DFT results

* Be1 Mg1 Te3 Zn1 in #169, (11-20) facet: r2SCAN+rVV10 ionization potential 5.7 eV
* orthorhombic perovskite SrRhO3, (121) facet: DFT (r2SCAN) work function 5.2 eV
* N2 O3 Zr3 in #5: DFT (r2SCAN) calculated band gap 2.9 eV
* O2 Si1 in #167: hybrid DFT (HSE06) calculated least direct gap 7.74 eV [experimental value: O2 Si1 (P42/mnm): optical gap 8.75 eV (single crystal, 290 K, optical absorption threshold)]
* Ge1 O4 V1 in #109: r2SCAN+U net moment 0.0 μB per atom
* Al2 Co1 Fe1 in #139: DFT (r2SCAN) volume 12 Å³ per atom
* Cs1 Mn2 Se3 in #63: r2SCAN+rVV10 density 4.65 g/cm³, energy above competing phases 95 meV/atom, cohesive energy 3.64 eV/atom, states at Fermi level 0.13 per eV per atom
* Ca2 Sn1 Te3 in #71: hybrid DFT (HSE06) calculated least direct gap 1.63 eV, calculated band gap with spin-orbit coupling 1.50 eV